NbRuCoAl [F-43m]; LDA+SOC; net magnetic moment μ: 0.19 μ_B/atom
HfNbMn2 [P4/mmm]; DFT-PBEsol; net magnetic moment μ: 0.11 μ_B/atom
Co8N [Fm-3m]; DFT-PBEsol; net magnetic moment μ: 1.22 μ_B/atom
NpAl2 [P6/mmm]; hybrid DFT (HSE06); net magnetic moment μ: 1.50 μ_B/atom; vs expt.: NpAl2 (Fd-3m): saturation moment per atom = 0.4033 μB (bulk magnetization)